We ran DFT (PBE) on FeB-type MnB and found that its a-axis length is 5.441 angstrom, its unit-cell edge length b is 2.981 angstrom, its lattice constant c is 4.112 angstrom, its mass density is 6.549 g/cm3, its mean nearest-neighbour (NN) spacing is 1.982 angstrom and its shortest nearest-neighbor distance is 1.803 angstrom. In experiments on it, a = 5.58, b = 2.98, c = 4.15 Å (room-temperature XRD, on the paper's own axes) and the density is 6.45 g/cm³ (FeB type, directly measured, not X-ray, direct density measurement).
We ran r2SCAN+rVV10 on chalcopyrite MgGeAs$_{2}$ and found that its formation energy per atom is -0.35 eV atom⁻¹.
We ran DFT (PBEsol) on the MgSiO$_{3}$ (11$\bar{2}$0) surface in R3c (slab thickness = 9.8 Å) (remark: doubtful: it includes the strain energy of another functional's geometry) and found that its surface energy per unit area is 1.45 J m⁻².
When Li$_{4}$CdP$_{2}$ in R$\bar{3}$m is calculated with BLYP, the atomic volume is 20.3 Å³/atom.
When the (010) surface of InAlGa2P4 in Cm (5.9 Å film) is calculated with PBE+D3(BJ), the ionization potential (IP) is 5.64 eV.
When LaSbTe in P4/nmm is calculated with DFT (PBEsol) (remark: doubtful), the electronic density of states near the Fermi level (within about 0.2 eV) is 0.215 states/eV per atom.
We ran DFT (PBE) on the InAl$_{2}$P$_{3}$ (11$\bar{2}$0) surface in P3m1 (slab thickness = 4.0 Å) and found that its mean nearest-neighbour (NN) spacing is 2.346 angstrom, its film thickness measured between the outermost atomic centers is 2.707 angstrom and its shortest nearest-neighbor distance is 2.305 angstrom.
When the CaSn (010) surface in Cmcm (slab thickness = 11.5 Å) is calculated with DFT (PBEsol), the surface energy per unit area is 0.46 J m⁻².
We ran DFT (PBEsol) on MgZnBiSbN$_{4}$ in I$\bar{4}$m2 and found that its atomic volume is 12.3 Å³/atom.
When GdAlO$_{3}$ in C2/m is calculated with MACE-MPA-0 (machine-learned potential), the modulus of rigidity (Hill average) is 61.60 GPa, the aggregate Young's modulus Y (VRH) is 161.2 GPa, the maximum phonon frequency at Γ (simulation cell) is 676.8 1/cm, the isotropic Poisson ratio (VRH) is 0.308, the polycrystalline longitudinal elastic wave velocity v$_{l}$ is 6.180 km/s and the transverse sound velocity v$_{t}$ of the polycrystalline aggregate is 3.256 km/s. As measured, GdAlO3 (perovskite structure, Pnma) has a longitudinal speed of sound of 6.75 km/s (polycrystal). As measured, GdAlO3 (perovskite, Pnma) has a shear modulus of 120 GPa (isotropic aggregate value) and a transverse speed of sound of 4.02 km/s (isotropic aggregate).
When Sb substituting for Si in Ge3Si in P63mc (1 in 8) is calculated with DFT (PBEsol), the a-axis length is 4.000 angstrom, the lattice constant c is 13.06 angstrom, the average of the 4 shortest interatomic distances from the doping site is 2.632 angstrom and the change in cell volume per atom is 2.144 %.
We ran DFT (r2SCAN) on a (001) film of YN (thickness ≈ 7 Å) and found that its electron affinity (EA) is 2.56 eV.